Calculated properties

At the GW (G0W0 from PBE) level, L12 TiPd3 in Pm-3m, no. 221 shows a density of states within about 0.2 eV of the Fermi level of 0.328 states/eV per atom and a mean Fermi velocity of 2.776 10⁵ m/s. According to PET-OMat-S (machine-learned potential), NaNCO in R3m has a volume of 14.8 Å³/atom. In the lab, NaNCO (R3m) shows a volume of 13.93 Å³/atom (diffraction). According to DFT (PBEsol), CrTa4VB6 in P2/m, no. 10 has a density of states within about 0.4 eV of the Fermi level of 0.299 states/eV per atom, a shear modulus (Hill average) of 167.3 GPa, a Young's modulus (Hill average) of 414.1 GPa, a Poisson's ratio (Hill average) of 0.237, a longitudinal speed of sound in a polycrystal of 6.569 km/s and a transverse speed of sound in a polycrystal of 3.856 km/s. According to PET-OMat-S (machine-learned potential), Nb4Ge4BiSb3 in I4mm, no. 107 has a bulk modulus of 116 GPa.